First-principles data

Li2GeTe3 (Imm2); DFT-PBEsol; average volume per atom 29.6 Å^3/atom
Ga4P2AsSb (I-4); GFN1-xTB (tight binding); average volume per atom 24.3 Å^3/atom
WNbSe4 (tungsten niobium selenide) (P-6m2); r²SCAN+D3(BJ); average volume per atom 21.3 Å^3/atom
Sc2HfIn (P4/mmm); PET-OMat-S (machine-learned potential); average volume per atom 23.0 Å^3/atom
TiGe (Pnma); DFT (r2SCAN); average volume per atom 16.0 Å^3/atom
MgSiO3 post-perovskite; DFT-PBEsol; average volume per atom 8.2 Å^3/atom; vs expt.: MgSiO3 (Pbca): volume 10.42 Å³/atom (diffraction)
CeAgOS (P4/nmm); DFT-PBEsol; average volume per atom 17.1 Å^3/atom
Rb2Sn2AsBi (P3m1); hybrid DFT (HSE06); average volume per atom 37.5 Å^3/atom
ordered PbSe0.5S0.5 (R-3m), SL with (m, n) = (2, 2); DFT-PBEsol; average volume per atom 26.9 Å^3/atom
YLuBiO2 (yttrium lutetium bismuth oxide) (Cmmm), SL with (m, n) = (1, 1); MACE-MPA-0 (machine-learned potential); average volume per atom 19.8 Å^3/atom
ordered Zr0.5Hf0.25Ti0.25Si (P2_1), SL with (m, n) = (2, 2); DFT (r2SCAN); average volume per atom 16.8 Å^3/atom
intermetallic VZnAlGa (Pmm2), SL with (m, n) = (4, 4); DFT-PBEsol; average volume per atom 14.1 Å^3/atom
intermetallic HfIr (P4/mmm); vdW-DF3-opt1; average volume per atom 17.0 Å^3/atom
K2FeRuO6 (potassium iron ruthenium oxide) (Fm-3m), SL with (m, n) = (1, 1); DFT-PBEsol (remark: doubtful); average volume per atom 11.3 Å^3/atom
ordered KSn0.5Ge0.5As0.5Sb0.25P0.25 (Cm), SL with (m, n) = (1, 1); DFT (r2SCAN); average volume per atom 30.3 Å^3/atom
intermetallic RhCu4 (I4/m); DFT (r2SCAN); average volume per atom 12.0 Å^3/atom
Fr2PtH2 (francium platinum hydride) (I4/mmm); DFT (r2SCAN); average volume per atom 27.7 Å^3/atom
PbCdSTe (R3m); DFT (r2SCAN); average volume per atom 32.8 Å^3/atom
intermetallic Au2Zn3Cu3 (Pmmm), SL with (m, n) = (1, 1); DFT (r2SCAN); average volume per atom 13.9 Å^3/atom
intermetallic TaAu4Ag (P4/mmm); DFT-PBEsol; average volume per atom 16.9 Å^3/atom
Hf3Ru2Ir (P4/mmm); HSE12s; average volume per atom 17.0 Å^3/atom
Sc6BC (P2/c), 2 + 2 superlattice; DFT-PBEsol; average volume per atom 19.8 Å^3/atom
intermetallic TaRhCu (I4mm); PET-OMAD-S (machine-learned potential); average volume per atom 14.2 Å^3/atom
ordered Zr2Si0.5Ge0.5 (P4/mbm), SL with (m, n) = (2, 2); PET-OMat-S (machine-learned potential); average volume per atom 19.8 Å^3/atom